Calculated properties

WTeSe (P-6m2) by HSE06 => calculated bandgap energy 0.88 eV
WSi2O6 (C2/c) by r2SCAN+U (remark: the magnetic order is undecided) => net magnetic moment μ 0.22 μB per atom
tetragonal La3KTeSe2 (#129) by r2SCAN+rVV10 => net magnetic moment μ 0.00 μB per atom
triclinic Sn7Cs24As2Te23 (#1) by HSEsol => calculated bandgap energy 0.67 eV
monoclinic SnBF5 (#4) by TASK => calculated TASK band gap indirectness (E_dir − E_g) 0.00 eV
Mg3CdTe4 (P-43m) by r2SCAN+rVV10 => net magnetic moment μ 0.00 μB per atom
(001)-oriented monoclinic Cu10Ag12Li12Se3I32 surface (#3), slab: large by r2SCAN => H adsorption energy (r2SCAN) 1.05 eV, r²SCAN adsorption energy of CO -0.92 eV, difference in adsorption energy (H minus CO) at the r2SCAN level 1.96 eV
rhombohedral Sn3MgSi2Te8 (#166) by r2SCAN+rVV10 => mass per unit volume 5.40 g/cm^3, energy relative to competing phases 150 meV atom⁻¹, cohesive energy per atom 3.14 eV per atom, DOS(E_F) 0.22 per eV per atom
CaMg2Zn12GeF32 (C2), (100) surface by r2SCAN+rVV10 => surface energy σ 0.80 J/m^2
monoclinic NbCuO3 (#12) by r2SCAN => mass per unit volume 4.93 g/cm^3, energy relative to competing phases 32 meV atom⁻¹, cohesive energy per atom 5.91 eV per atom
(101)-oriented monoclinic Pt4IrNi3Ta4 surface (#6), ISPIN = 1 by r2SCAN => surface energy σ 2.05 J/m^2
orthorhombic lithium iron silicate (#31) by r2SCAN+U => average volume per atom 10.3 Å3/atom; vs measured: volume 10.44 Å³/atom (diffraction)
monoclinic SrBaOCl2 (#12) by an estimate of Ce³⁺'s light (r2SCAN+U ΔSCF and a learned potential's force constants, scaled to measurement) => estimated Ce³⁺ 5d–4f photoluminescence (PL) energy 2.58 eV
(211)-oriented orthorhombic Pt11Ge6 surface (#44) by r2SCAN => surface energy σ 1.20 J/m^2
D03 W3Ta by r2SCAN => bulk modulus K 292 GPa
orthorhombic Sn3Ca2Ba2O10 (#64) by HSE06 => calculated direct gap E_g^dir 3.31 eV, bandgap calculated with spin–orbit coupling (SOC) 3.28 eV
ilmenite SnTiO3 by HSE06 => calculated bandgap energy 2.18 eV; vs measured: band gap 1.82 eV (powder, diffuse reflectance)
triclinic Sr4Be4P4O19H3F (#1) by HSE06 => enthalpy of formation -2.72 eV per atom
(11-23)-oriented rhombohedral Be17Zr2 surface (#166) by r2SCAN+rVV10 => surface energy σ 3.00 J/m^2
orthorhombic AgRbTe (#51) by derived from HSE06, and from the study of doping limits (r2SCAN, against HSE06's band edges) => width of the Fermi-level window between the doping limits 1.30 eV
orthorhombic Hf2GeSb (#63) by r2SCAN => bulk modulus K 103 GPa
(100)-oriented cubic IrRuY2 surface (#225) by r2SCAN => surface energy σ 2.06 J/m^2
(01-11)-oriented trigonal Ac5Nd3O12 surface (#156) by r2SCAN => surface energy σ 0.90 J/m^2
tetragonal AuCs3I2 (#123) by G0W0 from r2SCAN => quasi-particle gap from single-shot GW 4.40 eV